In4PAs3 [P3m1] by DFT-PBE => lattice constant a 4.328 angstrom, c 14.22 angstrom
gallium aluminum nitride GaAl3N4 [P3m1], (11-20) surface, t_film = 7.8 Å by DFT-PBEsol => E_surf 2.27 J/m²
rock-salt MgS(001) surface [Fm-3m], t_film = 15.5 Å by HSE06@PBE => electron affinity (EA) 2.24 eV
VGeO4(100) surface [Cmmm], t_film = 6.3 Å by DFT-PBEsol => workfunction 6.07 eV
zinc-blende InSb [F-43m], (110) surface, 13.9 Å film by DFT-r2SCAN => nearest-neighbor distance averaged over all atoms 2.826 angstrom, separation of the film's two opposite outermost atomic planes 12.18 angstrom, closest atom–atom distance 2.811 angstrom
Al2AsSb [R3m] by PET-OMat-S (machine-learned potential) => bulk modulus 57 GPa
Hf4C3N [Pm-3m] by CHGNet 0.3.0 (machine-learned potential) => bulk modulus 273 GPa
K-Hg compound KHg2, slab cut parallel to the (110) plane, approximately 9 Å thick, with Ag on the outermost Hg sites by DFT-PBEsol (remark: doubtful) => N(E) within ~0.2 eV of E_F 0.434 states/eV per atom
Hg2AsI(11-20) surface [R3m], t_film = 9.0 Å by DFT-PBE => valence band maximum below the vacuum level 4.90 eV
Ga5InAsP2Sb3 [Cm] by DFT (LDA) (remark: doubtful: it includes the strain energy of another functional's geometry) => alloy formation enthalpy from the Cm parent compounds InGa5As3Sb3 and InGa5P3Sb3 -0.099 meV per atom
α-cristobalite SiO2(001) surface [P43212], t_film = 7.0 Å by HSE06@PBE => valence band maximum below the vacuum level 9.45 eV [expt.: SiO2 (amorphous): ionisation energy 9.4 eV]
barium copper fluoride BaCuF4 [Cmc21] by DFT-PBEsol => lattice constant a 4.240 angstrom, unit-cell parameter b 14.26 angstrom, c 5.679 angstrom [expt.: a = 4.476, b = 13.972, c = 5.551 Å (on the paper's own axes)]
Sn2HfS4Se2, 2D sheet by DFT-PBE => computed maximum gap around the Fermi energy 0.710 eV, computed energy separation between the highest filled and lowest empty states 0.710 eV
Fe-Co-Ni compound FeCoNi [I4mm], (110) surface, t_film = 3.5 Å by DFT-PBEsol => N(E) within ~0.2 eV of E_F 1.283 states/eV per atom, spin polarization ratio near the Fermi energy -68.98 %, maximum local spin moment 2.829 μB
hafnium zirconium titanium nitride HfZrTiN3 [Imm2] by DFT-PBEsol => mean atomic volume 10.9 Å³/atom
aluminum antimonide AlSb, neutral Al vacancy, 54-atom simulation cell by DFT-r2SCAN => computed maximum gap around the Fermi energy 1.297 eV, computed energy separation between the highest filled and lowest empty states 0.000 eV [expt.: undoped AlSb (F-43m): band gap 1.63 eV (300 K, bulk)]